crystal	space group	system	functional	remark	result	experiment
rhombohedral barium bismuthate	-	+2.25% shear strain between [1-100] and [0001]	HSE06	doubtful: the cells may differ in a second way, such as a distortion that only some of them made, so their differences needn't come from the stated change	calculated lowest direct band-gap energy E_dir 2.062 eV; strain energy 0.318 meV/atom; stress in shear 0.857 GPa	-
HgSb2Te2Cl2	C2/m	-	DD-r2SCANH	-	calculated lowest direct band-gap energy E_dir 1.193 eV	-
BN	F-43m	+2.4% uniaxial strain along [111]	DD-RSH-CAM	-	calculated lowest direct band-gap energy E_dir 10.96 eV	BN (hexagonal (layered), P63/mmc): smallest direct gap 6.42 eV (film, 300 K, photocurrent excitation spectroscopy)
Ge4 Mg2 S3 Se3	Cm	-	HSE06	-	calculated lowest direct band-gap energy E_dir 1.158 eV	-